| formula | symmetry | system | theory | result | experiment |
|---|---|---|---|---|---|
| SiC | P-6m2 | - | PBE+D3(BJ) | atomic volume 8.9 Å3/atom | SiC (R3m): volume = 10.33 Å³/atom (diffraction) |
| PdCo2 | P-3m1 | ε_biax = -1% in the (0001) plane | DFT (PBEsol) | atomic volume 11.8 Å3/atom | - |
| ordered Hf0.5Zr0.5O2 | Cmmm | - | LDA (VWN) | theoretical band gap Eg 3.47 eV | - |
| NbBiLi2O6 | Amm2 | [010] axis strained uniaxially by +3% | DFT (PBEsol) | atomic volume 15.4 Å3/atom | - |
| HgZn2S2Se | P3m1 | - | HSE03 | theoretical minimum vertical band gap 0.859 eV | - |
| ordered MgS0.2Se0.8 | R3m | - | PET-OMat-S (machine-learned potential) | compression modulus 46 GPa | - |
| AlRuLa2O6 | R-3 | - | SevenNet-l3i5 (machine-learned potential) | compression modulus 179 GPa | - |
| rock-salt LiCl | Fm-3m | - | WC | atomic volume 16.4 Å3/atom | volume = 17.00 Å³/atom (diffraction) |
| Pb4SSeTe2 | P2/m | - | DFT (PBE) | density 7.792 g cm⁻³; mean nearest-neighbour distance 3.115 Å; lattice parameter a 7.762 Å; unit-cell parameter b 4.481 Å; c-axis length 7.766 Å; lattice angle β of the conventional cell 109.4 deg | - |
| rhombohedral BiBaO3 | - | - | DFT (PBEsol) | E_f -1.86 eV/atom | - |
| In6Au6Zr3Hf | I-42m | ε_biax = -2.4% in the (001) plane | r2SCAN meta-GGA | density of states within about 0.4 eV of the Fermi energy 0.584 states/eV per atom; average of the two in-plane principal stresses (tension taken as positive) -4.046 GPa | - |
| AgW4 | I4/mmm | - | EAM (force field) | lowest zone-center optical phonon frequency (negative if imaginary) 105.4 cm-1 | - |
| Fe3N4 | Fd-3m | - | DFT (PBE) | density 5.913 g cm⁻³; mean nearest-neighbour distance 1.829 Å; lattice parameter a 7.949 Å; ⟨d⟩ from the N site to its 4 NNs 1.911 Å | - |
| Rh | Fm-3m | - | DFT (PBE) | elastic modulus C44 185.6 GPa; polycrystalline Poisson's ratio ν (Hill average) 0.252; isotropic aggregate VP 6.176 km/s; shear sound speed (polycrystalline) 3.555 km/s; ΘD (elastic) 486.8 K | C44 = 184 GPa (single crystal), Poisson's ratio = 0.27, longitudinal speed of sound = 6.194 km/s (298 K), transverse speed of sound = 3470 m/s, Debye temperature = 480 K (compiled low-temperature limit) |
| TiSnPb2O6 | Pmm2 | under +2.25% shear between [100] and [010] | DFT (PBE) | electron effective mass m* 0.82 m_0 | - |
| Ni2PtTeO6 | R3 | [11-20] axis strained uniaxially by -1.6% | DFT (PBE) | average strain perpendicular to the loading direction 0.667 % | - |